Computed values

Calculations on B$_2$NP in P$\bar{6}$m2, #187 with LDA yield an elastic stiffness coefficient c$_{13}$ of 4.51 GPa, an elastic stiffness coefficient c$_{33}$ of 33.42 GPa and an elastic stiffness coefficient c$_{44}$ of 12.01 GPa.

With GGA-PBEsol, we obtain for PdTe$_2$ (palladium ditelluride) in P$\bar{3}$m1, #164 (-2% (0001) biaxial strain) a volume per atom of 23.5 Å³/atom. As measured, unstrained PdTe2 (P-3m1) has a volume of 23.90 Å³/atom (113 K, diffraction).

With GGA-PBEsol, we obtain for Fe$_4$Se$_3$F$_5$ in Cmcm, #63 (remark: not the ground state) a magnetic moment per atom of 1.22 μB per atom.

With GGA-PBEsol, we obtain for BaFe2HfO6 in R3 (remark: doubtful) a conduction-band effective mass of 6.55 mₑ.

With MACE-MPA-0 (machine-learned potential), we obtain for YNi$_2$B$_2$C (yttrium nickel borocarbide) in I4/mmm, #139 (+3% (110) biaxial strain) a volume per atom of 11.3 Å³/atom.

With SevenNet-l3i5 (machine-learned potential), we obtain for MnV$_2$O$_4$ in Fd$\bar{3}$m, #227 (remark: not the ground state) a volume per atom of 11.8 Å³/atom. In the lab, it shows a volume of 11.04 Å³/atom (diffraction).

With GGA-PBEsol, we obtain for Ti3VO8 in C2/m (-1.5% uniaxial strain along [010]) a volume per atom of 10.1 Å³/atom.

With HSE06+D3(BJ), we obtain for wurtzite gallium arsenide a computed band gap of 1.28 eV. In experiments on GaAs (sphalerite, F-43m), the band gap is 1.43 eV (at Γ).

With WC, we obtain for BaCuRuAs2 in I-4m2 a computed band gap of 0.00 eV.

Calculations on trigonal yttrium oxyfluoride ((0001) plane strained biaxially by +2.4%, remaining dimensions unchanged) with GGA-PBE yield an orientationally averaged effective hole mass (harmonic average) of 2.598 mₑ.

Calculations on Ba$_3$VAlO$_6$ in C2/c, #15 with PBE+U yield a formation energy from the elements of -2.99 eV/atom.

With SevenNet-0 (machine-learned potential), we obtain for ZrCrN$_2$ in P$\bar{6}$m2, #187 (remark: not the ground state) a polycrystalline shear modulus in the Voigt-Reuss-Hill approximation of 43.16 GPa, a VRH-averaged elastic modulus E of 120.9 GPa, an elastic stiffness coefficient c$_{11}$ of 228.7 GPa, an elastic stiffness coefficient c$_{12}$ of 196.0 GPa, an elastic stiffness coefficient c$_{13}$ of 140.4 GPa and an elastic stiffness coefficient c$_{33}$ of 451.8 GPa.

With PET-OMat-S (machine-learned potential), we obtain for YSc$_2$AlN$_4$ in I4/mmm, #139 a formation energy from the elements of -1.58 eV/atom.

Calculations on WO$_3$ (tungsten trioxide) in Pm$\bar{3}$m, #221 with HSE06@PBE yield a computed band gap of 2.18 eV. When WO3 (P21/c) is measured, the band gap is 2.8 eV (n-type).

With LDA, we obtain for CoSnS$_3$ in R3c, #161 (in the ferromagnetic phase) (remark: doubtful: it includes the strain energy of another functional's geometry) a formation energy from the elements of -0.46 eV/atom.

Calculations on CsSr$_2$AsI$_2$ in P$\bar{6}$m2, #187 with GGA-PBE yield an elastic stiffness coefficient c$_{13}$ of 9.75 GPa, an elastic stiffness coefficient c$_{33}$ of 44.98 GPa and an elastic stiffness coefficient c$_{44}$ of 11.71 GPa.